DFT results

Formula; Space group; Case; Theory; Remark; Highest-frequency Γ mode without LO–TO splitting [cm^-1]; experimental value
Ba2SrWO6; #225; on the lattice of Ba2CaWO6; HSEsol; without LO-TO splitting; 953; -
NiAu2CuSn2; Immm; +2.25% uniaxial strain along [001]; PET-OMat-S (machine-learned potential); without LO-TO splitting; 176; -
Ga2InNSb2; #44; -; HSE06; without LO-TO splitting; 597; -
rock-salt CaO; #225; +1.6% biaxial strain in the (111) plane; N12; without LO-TO splitting; 249; unstrained CaO (Fm-3m): highest zone-centre phonon = 295 cm⁻¹ (infrared dielectric response)
KNa2Au3P2; R-3m; +1.5% shear strain between [1-100] and [0001]; HSE06; without LO-TO splitting; 360; -
CsRb2KS2; #115; +3.6% uniaxial strain along [100], other dimensions held; r2SCAN; without LO-TO splitting; 172; -
MgCd3Hg2S6; #156; +1.6% uniaxial strain along [11-20]; SevenNet-l3i5+D3(BJ) (machine-learned potential); without LO-TO splitting; 342; -
V6PtSi; #200; -; LDA; without LO-TO splitting; 340; -
Zr4AgCu; Cmmm; -; MACE-MPA-0 (machine-learned potential); without LO-TO splitting; 195; -
Al4P2AsSb; #160; -; PET-OMat-S (machine-learned potential); without LO-TO splitting; 426; -
In2GaAlN4; #156; -; r2SCAN; without LO-TO splitting; 757; -
Pd2Tl3; #164; -2.4% biaxial strain in the (10-10) plane; r2SCAN; without LO-TO splitting; 167; -
Ti3MoAl2C2; #156; -; HSE06; without LO-TO splitting; 693; -
Zn4Si; #121; on the lattice of Au4Si; PBEsol; without LO-TO splitting; 302; -
WCu4Al; Cmmm; -; PBEsol; without LO-TO splitting; 357; -
Rb2Ca2SbBi; #99; -; SevenNet-0 (machine-learned potential); "doubtful: it relaxed to a cell whose proportions differ from the given one's by over 8%; without LO-TO splitting"; 161; -
InGaAl4P6; #156; -; PBEsol; without LO-TO splitting; 468; -
Ge-I; -; -; PBEsol; without LO-TO splitting; 285; highest zone-centre phonon = 301 cm⁻¹ (Raman spectroscopy)
ordered InP0.25Sb0.75; #160; -; PET-OMAD-S (machine-learned potential); without LO-TO splitting; 294; -
Ta2VMnCo2; #12; -; MACE-MPA-0 (machine-learned potential); without LO-TO splitting; 257; -
Mg2ScSn; #123; +1.2% biaxial strain in the (001) plane; SG4; without LO-TO splitting; 270; -
PtPdCd; #12; -; PET-OMat-S (machine-learned potential); without LO-TO splitting; 183; -
Hf2Mn3Ir; #166; -; HSE06; "not the ground state; without LO-TO splitting"; 364; -
BeCu2SiS4; #121; +3% biaxial strain in the (100) plane; r2SCAN; without LO-TO splitting; 561; -
KBaSeBr; #123; -; PBEsol; without LO-TO splitting; 128; -
NaIrS2; #160; -; PET-MAD-S 1.6 (machine-learned potential); without LO-TO splitting; 329; -
Pb3ZnS2Se2; R3m; on the lattice of Pb3CdS2Se2; LDA; without LO-TO splitting; 227; -
Ni6AlSi; #123; -; PET-OMat-S (machine-learned potential); without LO-TO splitting; 328; -
HgSb2; #98; -; HSE12s; without LO-TO splitting; 182; -
HfO2; #31; +1.12% shear strain between [100] and [010]; r2SCAN; without LO-TO splitting; 691; unstrained HfO2 (monoclinic, P21/c): highest zone-centre phonon = 774 cm⁻¹ (highest Raman-active mode, Raman spectroscopy)
Ba2TlSbO6; I4/m; at 8 GPa; HSE06; without LO-TO splitting; 787; -
Mn2SiMoC4; #156; -; PBEsol; without LO-TO splitting; 810; -